First-principles data

| compound | symmetry | system | measured | method | result |
|---|---|---|---|---|---|
| Sr₃SbBr₃ | I4₁32 | - | - | HSEsol | calculated least direct gap 2.25 eV; calculated band gap with spin-orbit coupling 2.09 eV; density 3.95 g/cm³; energy above competing phases 17 meV/atom |
| PdRhPI₃ | C2/m | - | - | the learned potential PET-MAD, at its own relaxed structure and not DFT's | volume in a learned potential, at its own relaxed structure 28.31 Å³ per atom; formation energy in a learned potential, at its own relaxed structures -0.360 eV per atom; energy above rivals in a learned potential, at its own relaxed structures 82 meV per atom |
| iron tellurate | Cm | - | - | r2SCAN+rVV10 | calculated band gap 0.71 eV |
| KAg(OH)₂ | C2/m | - | - | HSE06 | calculated band gap 3.48 eV |
| MnPd₂Be | P4/mmm | - | - | r2SCAN | density 8.93 g/cm³; energy above competing phases -6 meV/atom; cohesive energy 4.37 eV/atom; states at Fermi level 0.16 per eV per atom |
| Mg2ZnS3 | P-3m1 | - | - | r2SCAN+rVV10 | net moment 0.00 μB/atom |
| thorium monotelluride | Fm-3m | - | - | r2SCAN+rVV10 | calculated band gap 0.00 eV |
| LaRu₂B₂ | Fddd | no spin | - | r2SCAN | energy of formation -0.59 eV/atom |
| NaCu₃HfS₄ | P-43m | - | - | PBE | calculated least direct gap 1.64 eV |
| iron phosphate | I-4 | - | FePO4 (heterosite, Pnma): formation enthalpy = -299.6 kcal/mol | r2SCAN | energy of formation -2.09 eV/atom |
| KIrGe₄ | I4/mcm | - | - | r2SCAN | shear modulus 28 GPa; Young's modulus 69 GPa |
| Sr2Mn2OSe2F2 | I4/mmm | - | - | HSE06 | calculated band gap 2.74 eV |
| Sc₂NiB₆ | P4/mbm | no spin | - | PBE | energy of formation -0.61 eV/atom |
| KVO3 | Pbcm | - | formation enthalpy = -2.425 eV/atom (orthorhombic) | r2SCAN+U | energy of formation -2.43 eV/atom |
| CdFeF4 | Pmn21 | - | - | r2SCAN+U | largest atomic moment 3.45 μB; magnetisation 0.00 T; lead of parallel spins over the best other order -8.8 meV per magnetic atom |
| lithium zinc silicate | I-4 | - | - | DD-r2SCANH with spin-orbit coupling | calculated band gap 7.97 eV |
| SrCaMnN₃ | Cc | - | - | r2SCAN | density 4.08 g/cm³; energy above competing phases 91 meV/atom; cohesive energy 4.44 eV/atom |
| ZrNbMoB₇ | R-3m | - | - | PBE | net moment 0.00 μB/atom |
| SrAg₂SnSe₄ | Ama2 | - | - | HSEsol | net moment 0.00 μB/atom |
| ordered GeTe₀.₅Se₀.₅ | Pmc2₁ | - | - | HSE06 | calculated least direct gap 1.19 eV |
| RbLa₃O₅ | P6₃mc | - | - | HSE06 | calculated band gap 4.59 eV |
| Ru4Ir3B3 | P63mc | - | - | r2SCAN | density 14.46 g/cm³; cohesive energy 6.62 eV/atom; states at Fermi level 0.76 per eV per atom |
| NiPtAl | P-3m1 | - | - | PBE | volume 13.5 Å³/atom |
| Be₂MnO₃ | Cmc2₁ | - | - | r2SCAN | energy of formation -2.57 eV/atom |
| LaPd₃Pt₂ | P6₂22 | - | - | r2SCAN | energy of formation -0.72 eV/atom |
| α-cadmium uranate | - | - | CdUO4 (Cmmm): volume = 14.09 Å³/atom (diffraction) | r2SCAN | volume 12.6 Å³/atom |
| lithium orthoantimonate | C2/c | - | - | r2SCAN | energy of formation -2.02 eV/atom |
| manganese(III) oxide | R-3 | - | Mn2O3 (phase not stated): density = 4.89 g/cm³ (298 K), cohesive energy = 4.76 eV per atom | r2SCAN+rVV10 | density 5.28 g/cm³; energy above competing phases -1 meV/atom; cohesive energy 5.22 eV/atom |
| TlCdBr₃ | Pnma | - | - | r2SCAN+rVV10 | share of Tl s in the valence edge 27 % |
| LiLuBr₂Cl₂ | P2/c | - | - | HSE06 | calculated least direct gap 5.32 eV |
| half-Heusler GdAuPb | - | - | - | r2SCAN | bulk modulus 77 GPa |
| Sr4Fe2Ru2O11 | I4/mmm | - | - | r2SCAN+U | largest atomic moment 3.81 μB; magnetisation 0.00 T; lead of parallel spins over the best other order -162 meV per magnetic atom |